DFT results

PBE predicts that the (0001) surface of corundum-type In2O3 (R-3c) (4.9 Å film) has a valence band maximum below the vacuum level of 5.6 eV. Measurements on In2O3 (Ia-3) find an ionisation energy of 8.15 eV.

HSE06+D3(BJ) predicts that the (11-20) surface of LiInTe2 (P3m1) (6.8 Å film) has a calculated band gap of 2.0 eV. Experiment gives bulk LiInTe2 (chalcopyrite, I-42d) a band gap of 1.46 eV.

r²SCAN+D3(BJ) predicts that the (11-20) surface of MgCd4Se5 (R3m) (8.7 Å film) has a valence band maximum below the vacuum level of 6.1 eV.

PBE+D3(BJ) predicts that a freestanding sheet of WMoS2Se2 (Cm) (1 layer) has an energy of cleavage of 0.5 J/m^2.

PBEsol gives the (100) MnP-type NiSi surface (Pnma) (5.1 Å film) a mean nearest-neighbour distance of 2.259 Å, a film thickness measured between the outermost atomic centers of 4.143 Å and a minimum atomic pair distance r_min of 2.244 Å.

LDA predicts that a freestanding sheet of monoclinic InSe (C2/m) (3 layers) has a conduction band minimum below the vacuum level of 4.4 eV. In experiments on InSe (layered, R3m), the electron affinity is 4.45 eV (few layers).

MACE-MPA-0 (machine-learned potential) predicts that Mg_{Sc} (site 3 of 3) in YSc3AlN5 (Cm) (1 in 9) has a substitution energy E_sub of 2.5 eV.

PET-OMat-S (machine-learned potential) gives Zn_{Ge} in Co3PdGeSi3 (R3) (1 in 4) a substitution energy E_sub of -0.4 eV.

LDA predicts that Si_{Sb} in Ge2InSbSe5 (P3m1) (1 in 4) has a calculated ε(lowest unoccupied) − ε(highest occupied) of 0.000 eV.

r2SCAN gives Be4Te3Se (P-43m) a calculated widest DOS gap near the Fermi level EF of 2.366 eV and a calculated ε(lowest unoccupied) − ε(highest occupied) of 2.366 eV.

PBEsol predicts that a neutral Ti vacancy (site 3 of 5) in Hf2Ti5IrSi8 (Pm) (32-atom cell, from the pure elements) has a formation energy E_f of 2.9 eV.

PBEsol gives neutral V_{Zr} in HfZr4N5 (I4/m) (30-atom cell, from the pure elements) a formation energy E_f of 3.0 eV.

PBE+D4 predicts that the (010) surface of GaAl2As3 (Imm2) (12.1 Å film) has a conduction band minimum below the vacuum level of 3.9 eV.

SevenNet-l3i5+D3(BJ) (machine-learned potential) predicts that neutral O_{i} in CdO (P4_2/mnm) (32-atom cell, O-rich) has a formation energy E_f of 0.8 eV.

PBE0@PBE gives the (11-20) MgCdSSe surface (P3m1) (8.3 Å film) a calculated band gap of 3.7 eV.

LDA gives the (110) KAlTi2O6 surface (Amm2) (6.4 Å film) a calculated band gap of 0.5 eV.